Task: estimate the SevenNet-0 (machine-learned potential) result for PtTe (R3m).
Answer: cell volume per atom 23.3 A^3/atom
As measured, PtTe (P63/mmc) has a volume of 19.93 Å³/atom (diffraction).

Task: estimate the rVV10 result for Ca2CdIBr5 (Cm) (+2.4% strain along [010], no Poisson relaxation) (remark: without LO-TO splitting).
Answer: highest phonon wavenumber at q = 0 (without LO–TO splitting) 222 cm-1

Q: What does r²SCAN give for Na3Ag2AuF6 (C2/m) (+1.6% biaxial strain in the (001) plane)?
A: The cell volume per atom is 15.3 A^3/atom.

Q: What does GGA-PBEsol give for α-tin monosulfide (Pnma) (1 GPa)?
A: The cell volume per atom is 22.9 A^3/atom.
Experimentally, SnS (Pnma) at ambient pressure has a volume of 24.31 Å³/atom (diffraction).

Task: estimate the r2SCAN+D3(BJ) result for BCl3 (boron trichloride) (P6_3/m).
Answer: cell volume per atom 25.6 A^3/atom
When it is measured, the volume is 26.21 Å³/atom (diffraction).

Task: estimate the PET-OMat-S+D3(BJ) (machine-learned potential) result for Cd2Zn3SSe4 (R3m) (under biaxial strain of -4.5% in the (11-20) plane, other dimensions fixed).
Answer: strain energy 45.48 meV per atom and average in-plane stress (tensile positive) -7.178 GPa

Task: estimate the r²SCAN result for Ta3Au (Pm-3n) (using the Hf3Au cell parameters).
Answer: calculated bandgap 0.00 eV
As measured, unstrained Ta3Au (A15, Pm-3n) has a band gap of 0 eV (a metal, no gap).

Task: estimate the LMBJ result for Cd2Al2SiGeN6 (P1).
Answer: conduction-band effective mass 0.33 m_e

Task: estimate the r²SCAN result for CaLaAsTe (R3m) (remark: without LO-TO splitting).
Answer: highest phonon wavenumber at q = 0 (without LO–TO splitting) 202 cm-1

Task: estimate the SevenNet-0 (machine-learned potential) result for CrB-type calcium monosilicide (Cmcm) (-2% [100] uniaxial strain).
Answer: lowest zone-centre optic mode frequency (negative when imaginary) 122.8 cm-1

Q: What does LDA give for SrPbWMoO8 (I-4)?
A: The reciprocal of the direction-averaged inverse hole effective mass is 2.375 m_e.

Q: What does PBEsol+DMFT give for SrMn2As2 (I4/mmm) (0.5 GPa)?
A: The maximum long-time d-shell magnetic moment in the paramagnetic phase is 4.492 Bohr magnetons and the maximum instantaneous local moment of a d shell is 4.550 Bohr magnetons.